crystal	symmetry	system	observed	functional	remark	theoretical energy band gap [eV]
Sr4Mg2BiP3	Cm	-	-	QSGW	-	1.75
(110) intermetallic ThIrBi surface	No. 216	7.2 Å thick	-	r²SCAN+SOC	doubtful: so small a gap may close between the k-points	0.03
hexagonal ZrO	P-62m	(10-10) surface, 7.6 Å film	-	HISS	-	0.00
hafnium silicide Hf3Si	-	film, in (111) orientation,, thickness ≈ 7 Å, Nb substituted for the outermost Hf	-	DFT (PBEsol)	-	0.00
(001) wolframite-type nickel(II) molybdate surface	No. 13	9.7 Å thick	bulk NiMoO4 (P2/c): band gap 1.7 eV (polycrystal, 295 K, optical reflectance edge)	DFT (PBEsol)	not the ground state; doubtful: the gap is so narrow that the bands may be crossed or inverted	0.14
(100) ordered Cd0.8Zn0.2S surface	No. 44	8.1 Å thick	-	SG4	-	1.81
scandium manganese ruthenium silicide ScMnRuSi2	No. 119	(100) surface, 7.7 Å thick	-	r2SCAN meta-GGA	-	0.00
Ba2ZnNSb	No. 11	-	-	HSE06 hybrid DFT	-	1.03
calcium magnesium vanadium oxide Ca2MgV2O8	No. 166	-	-	MN12-SX	-	5.33
ordered ZnTe0.25Se0.75	No. 166	-	-	GLLB-SC	-	1.81
diantimony trisulfide	No. 11	atomically thin sheet, 1-layer	bulk Sb2S3 (orthorhombic, Pnma): band gap 1.72 eV (298 K, direct)	EV93	-	1.31
cubic zinc dioxide	-	-	ZnO2 (Pa-3): band gap 4.5 eV (nanostructure, optical measurement)	DD-r²SCANH	-	5.45